DFT results

* ordered Ga1.5Al0.5BN3 [No. 8]: r²SCAN volume per atom 13.0 Å³ per atom
* ordered KTa0.5Nb0.5O3 [No. 123]: PBE0@PBE calculated band gap E_g 4.20 eV; vs measured: KTa0.5Nb0.5O3 (alloy): band gap 3.6 eV
* SnCuO2, ultrathin sheet, +2.4% in-plane uniaxial strain perpendicular to the shortest lattice vector: GGA-PBE (remark: doubtful) electronic density of states near the Fermi level (within about 0.2 eV) 0.304 states/eV per atom, strain energy per atom 3.006 meV per atom
* ordered Cd0.375Zn0.625S [No. 156], +2% [1-100] uniaxial strain: HSEsol calculated minimum vertical band gap 2.184 eV
* ordered In0.5Al0.5Sb0.25P0.25As0.5 [No. 1]: r²SCAN cell parameter a 4.195 Å, b 5.930 Å, unit cell dimension c 8.443 Å, ρ 4.635 g/cm³, avg. NN distance r_NN 2.492 Å
* WMoTe4, sheet, +2% biaxial strain in its plane: GGA-PBE (remark: without LO-TO splitting) maximum zone-center phonon frequency (no LO-TO splitting) 268 cm-1
* Fe2Co6NiSi3 [No. 139], [100] axis strained by +2%, remaining dimensions unchanged: vdW-DF-cx net magnetic moment μ 1.00 μB per atom
* LaIr3GeSi [No. 191]: GGA-PBE E_f -0.81 eV per atom
* InAg7O4 [No. 12]: GGA-PBE ρ 6.694 g/cm³, avg. NN distance r_NN 2.115 Å, cell parameter a 7.222 Å, b 6.692 Å, unit cell dimension c 9.715 Å, conventional unit-cell parameter β 99.33 deg
* MnCo3PtNi3 [P-4m2]: MACE-MPA-0 (machine-learned potential) isotropic shear modulus μ (Hill approximation) 101.5 GPa, E_Hill 257.4 GPa, elastic stiffness constant C11 271.7 GPa, elastic stiffness constant C12 138.1 GPa, elastic stiffness constant C13 141.4 GPa, elastic stiffness constant C33 276.3 GPa
* cadmium indium selenide [No. 121], under 1.5 GPa: RPBE calculated minimum vertical band gap 0.896 eV; vs measured: CdIn2Se4 (α, P-42m) at ambient pressure: smallest direct gap 1.64 eV (optical absorption)
* FeNi2 [No. 139]: EAM (force field) isotropic shear modulus μ (Hill approximation) 140.1 GPa, E_Hill 359.7 GPa, elastic stiffness constant C11 447.4 GPa, elastic stiffness constant C12 106.0 GPa, elastic stiffness constant C13 257.3 GPa, elastic stiffness constant C33 393.6 GPa
* gamma-trigermanium tetranitride [No. 227], biaxial ε_∥ = -1.5%, (001) plane: r²SCAN volume per atom 9.7 Å³ per atom
* Cd2STe [P3m1]: MACE-MPA-0 (machine-learned potential) lowest zone-centre optic mode frequency (negative when imaginary) 35.81 cm-1
* MnFe5Ni6 [No. 123]: WC net magnetic moment μ 1.41 μB per atom
* ordered ZrIn1.5Al1.5 [No. 115]: GGA-PBE volume per atom 20.0 Å³ per atom
* HfCrN2 [No. 174]: PET-OMat-S (machine-learned potential) (remark: not the ground state) elastic stiffness constant C44 105.1 GPa, Poisson's ratio (Voigt–Reuss–Hill average) 0.300, aggregate compressional wave velocity V_P 6.050 km s⁻¹, transverse acoustic velocity v_T in polycrystalline form 3.233 km s⁻¹, Debye temperature from elastic constants 487.8 K
* silver orthothiophosphate [No. 31]: SevenNet-l3i5+D3(BJ) (machine-learned potential) volume per atom 21.1 Å³ per atom; vs measured: volume 21.32 Å³/atom (diffraction)
* AgBiO2 [R-3m]: GGA-PBE calculated band gap E_g 0.00 eV
* Hf2ZrS3Se3 [No. 156], biaxial ε_∥ = +0.75%, (0001) plane: r2SCAN+D3(BJ) cell parameter a 3.723 Å, unit cell dimension c 18.02 Å, ρ 5.997 g/cm³, avg. NN distance r_NN 2.607 Å, distance from hafnium to the closest atom in its first coordination shell 2.545 Å, d_max from Hf to its first coordination shell 2.670 Å
* Mn3Fe3GaGe [P4mm]: r²SCAN net magnetic moment μ 2.03 μB per atom
* cubic SrVO3 [No. 221], (110) biaxial strain, ε_∥ = -1.5%, ε_⊥ = 0: DFT-LDA electronic density of states near the Fermi level (within about 0.2 eV) 0.321 states/eV per atom
* ordered Hf0.5Zr0.5O2 [No. 7], biaxial ε_∥ = +1%, (100) plane: HSE06@PBE calculated minimum vertical band gap 5.826 eV
* InGaTiAs3 [No. 156]: SevenNet-0 (machine-learned potential) bulk modulus K 46 GPa